DFT results

## θ-CuAl2 (I4/mcm)
DFT-PBEsol results
E_form: -0.17 eV per atom
expt.: formation enthalpy -9.75 kcal/mol, or -0.141 eV/atom (298 K)

## rock-salt MgS
r2SCAN+rVV10 results
E_form: -1.70 eV per atom
expt.: formation enthalpy -345 kJ/mol (298 K, thermochemical tables)

## orthorhombic La3CuO2S3 (No. 62)
AM05 results
cell parameter a: 13.893 Å
b lattice parameter: 3.893 Å
cell parameter along the c axis: 12.392 Å
expt.: a = 14.032, b = 3.934, c = 12.521 Å (diffraction, on the paper's own axes)

## scheelite-type CaMoO4 (No. 88)
BEEF-vdW results
cell parameter a: 5.311 Å
cell parameter along the c axis: 11.670 Å
expt.: a = 5.24, c = 11.46 Å (H0_4)

## rutile-type IrO2
DFT-HSE06 results
E_form: -0.77 eV per atom
expt.: formation enthalpy -242 kJ/mol

## LaOBr (P4/nmm)
LAK results
E_form: -3.28 eV per atom

## β-K3AlF6 (I4/m)
PBE0 results
E_form: -3.31 eV per atom
expt.: K3AlF6 (I41/a): formation enthalpy -795 kcal/mol (298 K)

## TaV2 Laves phase (No. 227)
r2SCAN+D3 results
E_form: -0.12 eV per atom